formula	space group	system	theory	remark	result	observed
MgBa2N6Ge6O6	R-3	-	SevenNet-l3i5 (machine-learned potential)	-	formation energy -1.03 eV/atom	-
Ru7Rh	Fm-3m	at the lattice parameters of RhCo7	r²SCAN	-	density of states within about 0.2 eV of the Fermi level 0.700 states/eV per atom	-
PbTi3	Cmcm	-	LDA	-	density of states within about 0.2 eV of the Fermi level 1.024 states/eV per atom	-
Al3Pt7	C2/m	-	r²SCAN	-	volume 14.7 Å³/atom	-
Al2Ga2ZnMgO8	Imm2	-	GGA-PBEsol	doubtful	hole mass (harmonic mean over directions) 1.971 m_e	-
In5As2Sb3	R-3m	-	PET-OMAD-S (machine-learned potential)	-	shear modulus (Hill average) 18.65 GPa; Young's modulus (Hill average) 50.38 GPa; elastic constant C11 85.12 GPa; elastic constant C12 35.00 GPa; elastic constant C13 47.82 GPa; elastic constant C33 73.98 GPa	-
trüstedtite (Ni3Se4)	-	(001) in-plane biaxial strain of +0.5%	OFR2	-	density of states within about 0.4 eV of the Fermi level 0.642 states/eV per atom	-
Ni7Mo	P-6m2	-	SevenNet-l3i5 (machine-learned potential)	-	volume 11.3 Å³/atom	-
In2CuAg2	C2/m	+3% equibiaxial strain in (010), other strain components zero	r²SCAN	-	density of states within about 0.2 eV of the Fermi level 0.301 states/eV per atom; energy relative to the unstrained cell 15.94 meV/atom; mean in-plane stress, positive in tension 4.269 GPa	-
NbTiHfGe	P4mm	-	PET-MAD-S 1.6 (machine-learned potential)	without LO-TO splitting	highest zone-center phonon 256 cm-1	-
Ir3Ag3Co2	Amm2	-	LDA	doubtful: it includes the strain energy of another functional's geometry	formation energy 0.33 eV/atom	-
ZnAl2O4 spinel	Fd-3m	-	r2SCANh	-	calculated smallest direct gap 5.695 eV	-
Ta3ZrO6	R-3	-	EV93	-	hole mass (harmonic mean over directions) 2.747 m_e	-
KRbP6	P4/nbm	-	r²SCAN	-	volume 32.4 Å³/atom	-
FeRu2Nb	P4/mmm	-	RPA@PBEsol	doubtful: it includes the strain energy of another functional's geometry	formation energy -0.14 eV/atom	-
BiYLa2Te2	Imm2	under uniaxial strain of +1.2% in the [001] direction	r²SCAN	-	density of states within about 0.2 eV of the Fermi level 0.548 states/eV per atom; energy relative to the unstrained cell 0.842 meV/atom; uniaxial stress, positive in tension 0.653 GPa	-
MgIrSn2	Cmcm	+1.5% uniaxial strain along [001]	GGA-PBEsol	-	volume 20.3 Å³/atom	-
B20 FeSi	-	(110) in-plane biaxial strain of -1.5%	N12	-	calculated smallest direct gap 0.174 eV	unstrained FeSi (P213): smallest direct gap 0.08 eV (single crystal, 4.2 K, infrared reflectivity and THz spectroscopy)
Ti3Se5	C2/c	+3.6% uniaxial strain along [010]	GFN1-xTB (tight binding)	-	calculated band gap 0.00 eV	-
Mn3V2Ti3	Immm	-	MACE-MPA-0 (machine-learned potential)	-	bulk modulus 174 GPa	-
RhAgCs2Cl6	Fm-3m	-	HSE	-	calculated smallest direct gap 2.296 eV; median energy of the optical transitions 8.562 eV	-
Ir2Co8NiRu	C2	-	GGA-PBEsol	-	density of states within about 0.4 eV of the Fermi level 1.431 states/eV per atom; spin polarisation near the Fermi level -21.47 %; largest spin moment on one atom 1.457 μB	-
Cu2Ag3Ni2	C2/m	-	GGA-PBEsol	-	formation energy 0.15 eV/atom	-
Ti3Co3IrAl	C2221	-	HSE	-	formation energy -0.79 eV/atom	-